DFT results

r²SCAN run on La6As2SbP3 (C2/m) finished: density ρ = 5.586 g/cc, mean nearest-neighbour (NN) spacing = 3.044 Å, unit-cell edge length a = 19.09 Å, lattice parameter b = 4.372 Å, c = 8.772 Å, β (conventional cell) = 103.4 degrees
r²SCAN+rVV10 run on L10 manganese aluminum, Ir(Mn) defect, 1 in 16 finished: DOS near EF (about ±0.4 eV) = 0.514 states/eV per atom, spin polarisation in the vicinity of the Fermi level = -41.77 %, total magnetic moment per cell = 40.46 Bohr magnetons, maximum spin magnetic moment on a single atom = 2.965 Bohr magnetons
r²SCAN run on (110) CoPt2Ge4 surface (No. 12), 9.5 Å film finished: mean nearest-neighbour (NN) spacing = 2.364 Å, slab thickness d between the centres of the outermost atoms = 8.419 Å, shortest interatomic distance = 2.275 Å
PET-MAD-S 1.6 (machine-learned potential) run on Al3Ga2NP4 (No. 44) finished: vL (polycrystal) = 7.161 km s⁻¹, isotropic aggregate VS = 4.200 km s⁻¹, θD from elastic constants = 527.6 K
HSE run on β-SeO2 (Pmc21), Ag substituting for Se (site 2 of 2), 1 in 8 finished: computed largest Eg near the Fermi energy = 2.357 eV, computed energy of the lowest unoccupied state relative to the highest occupied state = 1.379 eV, total magnetic moment per cell = 1 Bohr magnetons, maximum spin magnetic moment on a single atom = 0.540 Bohr magnetons
mBEEF run on MgPtAs (No. 216), neutral Mg(Pt) defect, 48-atom cell finished: DOS near EF (about ±0.4 eV) = 0.392 states/eV per atom
r²SCAN+D3(BJ) run on Hf2TaS4Se2 (No. 164), Sb(S) defect (site 2 of 2), 1 in 16 finished: unit-cell edge length a = 3.583 Å, c = 18.16 Å, average bond length at the dopant site (3 nearest neighbors) = 2.889 Å, change in cell volume per atom = 0.902 %
r²SCAN+D3(BJ) run on (110) SrCaMgP2 surface (No. 36), 8.2 Å film finished: ionisation energy = 3.09 eV
r²SCAN run on Sr2Ag2SeTeF2 (P4mm), Y substituting for Sr (site 1 of 2), 1 in 8 finished: unit-cell edge length a = 4.216 Å, c = 9.586 Å, average bond length at the dopant site (4 nearest neighbors) = 2.300 Å, change in cell volume per atom = -0.682 %
GGA-PBEsol run on Ba3Mg4Zn4 (No. 121), neutral Mg(Zn) defect, 33-atom cell, from the pure elements finished: formation energy E_f = 0.28 eV
HSE run on (010) LaO2 surface (No. 38), 5.6 Å film finished: electron affinity = 1.71 eV
PBEsol+U+SOC run on (001) EuNiSi2 surface (No. 63), 4.0 Å film (remark: not the ground state) finished: DOS near EF (about ±0.2 eV) = 0.738 states/eV per atom, maximum spin magnetic moment on a single atom = 6.715 Bohr magnetons, maximum absolute site-resolved orbital moment m_orb = 0.040 Bohr magnetons
GGA-PBEsol run on TaMnGe (No. 189), Zr(Ta) defect, 1 in 9 (remark: doubtful) finished: DOS near EF (about ±0.4 eV) = 0.624 states/eV per atom, spin polarisation in the vicinity of the Fermi level = 4.74 %, total magnetic moment per cell = 2.276 Bohr magnetons, maximum spin magnetic moment on a single atom = 1.765 Bohr magnetons
HSE run on Sc6Ru3Ir2 (No. 71) finished: computed E_gap = 0.00 eV
HSE run on (11-20) ordered Cd0.25Hg0.75Te surface (No. 160), 4.6 Å film finished: ionisation energy = 5.53 eV
HSE run on ordered MgAs0.5P3.5 (No. 1) finished: median ħω of optical transitions = 5.482 eV, ΔH_mix relative to MgP4 (P21/c) and MgAs4 (P21/c) = 11.46 meV per atom
HSE run on CoCuSnBi (No. 156), neutral V(Bi) defect, 36-atom cell, from the pure elements (remark: doubtful: it includes the strain energy of another functional's geometry) finished: formation energy E_f = 2.38 eV
r²SCAN+SOC run on (10-10) Hf6PdGa2 surface (No. 189), 20.2 Å film finished: computed E_gap = 0.00 eV
HSE run on HfPd2Au6, (100) film, about 12 Å thick (on the ordered crystal's own axes), with Ag for the outermost Au finished: computed E_gap = 0.00 eV
PET-MAD-S 1.6 (machine-learned potential) run on Ta3Sn (No. 223) finished: volume per atom = 18.4 Å^3/atom; vs experiment: volume 18.36 Å³/atom (diffraction)
r²SCAN run on NiB (Cmcm), (001) surface, 8.9 Å film finished: surface energy γ = 2.67 J m-2
optB88-vdW run on ordered W1.5Mo1.5Pt (No. 99), Pd(Pt) defect (next to 4 Mo and 8 W), 1 in 8 (remark: doubtful: it includes the strain energy of another functional's geometry) finished: substitution energy = 0.79 eV
HSE run on AuGa2Se4 (No. 111), neutral V(Se) defect, 28-atom cell finished: DOS near EF (about ±0.4 eV) = 0.294 states/eV per atom
HSE run on La2Ru5Si4 (Fmmm), neutral Si interstitial, 33-atom cell, from the pure elements (remark: doubtful: it includes the strain energy of another functional's geometry) finished: formation energy E_f = 1.72 eV
DSH run on Ga2Al4AsSb5 (No. 156), Mg(Al) defect (site 2 of 4), 1 in 16 (remark: doubtful) finished: computed largest Eg near the Fermi energy = 0.587 eV, total magnetic moment per cell = 0.000 Bohr magnetons, maximum spin magnetic moment on a single atom = 0.000 Bohr magnetons
HSE12 run on (100) SrSbO2Cl surface (No. 63), 8.5 Å film finished: ionisation energy = 6.69 eV
r²SCAN run on BaSrPdAl (No. 160), In(Al) defect, 1 in 7 finished: unit-cell edge length a = 4.476 Å, c = 25.88 Å, average bond length at the dopant site (3 nearest neighbors) = 2.772 Å, change in cell volume per atom = 1.261 %
PET-OMat-S (machine-learned potential) run on Ti3Sb (No. 221) finished: volume per atom = 17.8 Å^3/atom; vs experiment: Ti3Sb (Pm-3n): volume 17.76 Å³/atom (diffraction)
rMS-RPBEl run on (110) TaPd2Cu surface (No. 123), 4.0 Å film finished: DOS near EF (about ±0.2 eV) = 0.905 states/eV per atom
HSE run on (11-20) RbPbTlBr6 surface (No. 149), 7.5 Å film finished: electron affinity = 4.48 eV
vdW-DF-C09 run on ZrNiSi (I4/mmm), (001) surface, 12.9 Å film finished: computed E_gap = 0.00 eV
GGA-PBEsol run on Y4Ag (No. 87), Pb(Ag) defect, 1 in 5 finished: substitution energy = -0.42 eV